Simulation summary

We ran TASK on neutral antisite calcium on the zinc sublattice in hexagonal CaMg6Zn6 in P6/mmm (39-atom cell) and found that its density of states within about 0.4 eV of the Fermi level is 0.291 states/eV per atom. We ran MS1 on substitutional tungsten on the molybdenum site in tetragonal MoFeIr6 in P4/mmm (1 in 4) (remark: not the ground state) and found that its density of states within about 0.4 eV of the Fermi level is 0.722 states/eV per atom, its spin polarisation near the Fermi level is 15.51 %, its net spin moment of the cell is 15.19 μB and its largest spin moment on one atom is 3.232 μB. We ran MACE-MPA-0 (machine-learned potential) on trigonal BaLa2Co in P-3m1 (remark: without LO-TO splitting) and found that its highest zone-center phonon frequency is 139 cm-1. When monoclinic Cd4Ge4As3P5 in Cm is calculated with PET-OMAD-S (machine-learned potential), the formation energy is 0.04 eV/atom. We ran r2SCAN+SOC on neutral antisite titanium on the gallium sublattice (next to 4 Ga, 1 Hf and 7 Ti) in orthorhombic HfTi5Ga6 in Immm (36-atom cell) and found that its density of states within about 0.4 eV of the Fermi level is 0.734 states/eV per atom. We ran HSEsol on Hf6PtSn in Pm-3 and found that its density of states within about 0.4 eV of the Fermi level is 0.662 states/eV per atom. When a sheet of AsP in C2/m (2 layers) is calculated with rVV10, the calculated band gap is 0.94 eV. Experiment gives bulk P0.5As0.5 (alloy, Cmce) a band gap of 0.26 eV (absorption edge from polarised infrared reflection). When the monoclinic Ga5NPAs3 (010) surface in Cm (5.7 Å film) is calculated with HSE, the electron affinity is 4.40 eV. We ran HSE on Cd substituting for Mg (site 2 of 3) in Ba2Mg4InGa3 in P-4m2 (1 in 16) (remark: doubtful: it includes the strain energy of another functional's geometry) and found that its substitution energy is -0.13 eV. When substitutional silicon on the bismuth site in rhombohedral Bi2Te3 in R-3m (1 in 14) is calculated with HSE06+D3(BJ), the calculated widest gap near the Fermi level is 0.634 eV and the calculated gap between filled and empty levels is 0.000 eV. Measurements on undoped Bi2Te3 (R-3m) find a band gap of 0.15 eV (0 K). When substitutional fluorine on the oxygen site (6-fold site) in hexagonal Gd2O3 (1 in 18) is calculated with HSE (remark: doubtful), the net spin moment of the cell is 84.02 μB and the largest spin moment on one atom is 6.849 μB. When substitutional silver on the nickel site in orthorhombic Pd4NiCuSn2 in Pmmm (1 in 4) is calculated with HSE, the substitution energy is 0.52 eV.